First-principles data

crystal	symmetry	case	functional	remark	maximum zone-center phonon frequency (no LO-TO splitting) [1/cm]	measured
SrIn2P2	P63/mmc	-	RPBE	without LO-TO splitting	266	-
SnTe	-	free-standing 2D crystal	DFT-PBEsol	without LO-TO splitting	166	-
fluorite-type CoSi₂	Fm3̄m	-3% (001) biaxial strain	vdW-DF	without LO-TO splitting	337	-
InGa₂As₃	P3m1	-	DFT (r2SCAN)	without LO-TO splitting	258	-
AuScCl4	C2/m	-	PET-MAD-S 1.6+D3(BJ) (machine-learned potential)	without LO-TO splitting	322	-
InGaAl₂N₄	P3m1	-	MACE-MPA-0 (machine-learned potential)	without LO-TO splitting	786	-
NiSi3P4	I-42m	-	DFT-PBE	without LO-TO splitting	488	-
InGa₅Sb₂As₄	Pm	-	PET-OMAD-S (machine-learned potential)	without LO-TO splitting	245	-
Ba2TaIrO6	P4/mmm	-	MACE-MPA-0 (machine-learned potential)	without LO-TO splitting	639	-
ordered Cd₀.₅Hg₀.₅S	P3m1	+1% [0001] uniaxial strain	DFT-PBE	without LO-TO splitting	280	-
ordered Sn₀.₅Ge₀.₅	P6₃mc	+1.6% [112̄0] uniaxial strain	PET-OMat-S (machine-learned potential)	without LO-TO splitting	220	-
SnSi₂Ge₃	Cc	-	PET-MAD-S 1.6 (machine-learned potential)	without LO-TO splitting	393	-
LaAgO₂	R3̄m	+2% uniaxial deformation along [0001], cell otherwise fixed	DFT (LDA)	without LO-TO splitting	578	-
Cu₂O	Pn3̄m	-	MACE-MPA-0+D3(BJ) (machine-learned potential)	without LO-TO splitting	632	highest zone-centre phonon 605 cm⁻¹ (cuprite, single crystal, infrared reflectance with Kramers-Kronig transformation)
SnSi₅	P3m1	-1.2% (0001) biaxial strain	PET-OMAD-S (machine-learned potential)	without LO-TO splitting	478	-
ordered W₀.₇₅Mo₀.₂₅O₃	P4/mmm	-	PET-MAD-S 1.6 (machine-learned potential)	without LO-TO splitting	964	-